Calculated properties

Formula  Space group  Theory  Result  expt.
manganese(II) metavanadate (MnV₂O₆)  No. 15  r²SCAN+U  volume 14.0 Å3/atom  MnV2O6 (C2/m): volume 11.39 Å³/atom (diffraction)
Ag2 Au3 Pd1  No. 70  r2SCAN  unscreened free-electron (Drude) plasma energy 6.61 eV; minimum Drude plasma frequency over polarization directions 6.15 eV; LSPR quality factor −ε′/ε″ (λ = 633 nm) 0.81; solar absorptance at zero transmittance 28 %; light transmittance τ_v of a 10 nm layer 38 %; hyperbolic window width 0.00 eV  -